According to TPSS, fcc palladium has a density of states within about 0.2 eV of the Fermi level of 2.139 states/eV per atom, a mean Fermi velocity of 2.868 10⁵ m/s, a shear modulus (Hill average) of 51.28 GPa, a Young's modulus (Hill average) of 141.3 GPa, an elastic constant C11 of 229.1 GPa and an elastic constant C12 of 174.6 GPa. In the lab, it shows a shear modulus of 43 GPa (polycrystal), a Young's modulus of 117 GPa (cold worked), a C11 of 234.1 GPa (fcc, 0 K) and a C12 of 173.5 GPa (single crystal). According to GGA-PBE, niobium phosphide (I4₁md, #109) (ε_biax = -3% in the (100) plane) has a volume of 15.4 Å³/atom. At the GGA-PBE level, MgCdZnTe3 (P3m1) (+1% biaxial strain in the (0001) plane) shows a hole mass (harmonic mean over directions) of 0.228 m_e, an energy relative to the unstrained cell of 1.392 meV/atom and a mean in-plane stress, positive in tension of 0.662 GPa. According to GGA-PBE, SnTi₅N₈ (R-3m, #166) has a hole mass (harmonic mean over directions) of 0.593 m_e. According to PET-OMat-S (machine-learned potential), SrFeO₂ (P4/mmm, #123) (ε_biax = +1.6% in the (001) plane) has a volume of 14.7 Å³/atom. Experimentally, unstrained SrFeO2 (P4/mmm) has a volume of 13.84 Å³/atom (diffraction). At the GGA-PBEsol level, a sheet of ZrSnS4 (+0.5% biaxial strain in its plane) shows an electron affinity of 6.32 eV. According to GGA-PBE, Na₃PS₂Se₂ (Fmm2, #42) has a volume of 23.7 Å³/atom. At the r²SCAN level, In₆PAs₅ (Pm, #6) ([001]–[100] shear strain: +1.5%) shows an energy relative to the unstrained cell of 0.493 meV/atom and a shear stress of 0.380 GPa. At the GGA-PBE level, NbMoRu₃Co₃ (Pm, #6) shows a density of 10.53 g/cm³, a mean distance to the nearest neighbour of 2.586 Å, a lattice constant a of 5.334 Å, a lattice constant b of 4.267 Å, a lattice constant c of 5.335 Å and a β of the conventional cell of 119.7 °. According to WC, NbNi₉Ga₂ (P4/mmm, #123) (ε_biax = -1% in the (001) plane) (remark: doubtful: the average over energy may be far from the value at the Fermi level itself, and can even change the other way) has a density of states within about 0.4 eV of the Fermi level of 0.533 states/eV per atom. At the vdW-DF-C09 level, BaPbSn2O6 (P4/mmm) (remark: doubtful) shows a hole mass (harmonic mean over directions) of 1.512 m_e. At the PBE+D3(BJ) level, HgZnS₂ (P6₃mc, #186) shows a formation energy of -0.53 eV/atom. According to MACE-MPA-0 (machine-learned potential), SrCa3O4 (C2/m) has a formation energy of -3.01 eV/atom. According to GGA-PBEsol, TiNbN₂ (Imma, #74) (using the ZrNbN₂ cell parameters) has a density of states within about 0.4 eV of the Fermi level of 0.510 states/eV per atom. According to PBE+D3(BJ), Ti₂SSe₂Te (Cm, #8) (using the Hf₂SSe₂Te cell parameters) has a mean distance to the nearest neighbour of 2.561 Å and a mean distance from the Ti site to its 6 nearest neighbours of 2.620 Å. At the r²SCAN level, cobalt (Fm-3m, #225) shows a magnetic moment of 1.85 μB/atom. In the lab, Co (Fm-3m) shows a saturation moment per atom of 1.7 μB (fcc, approximate value).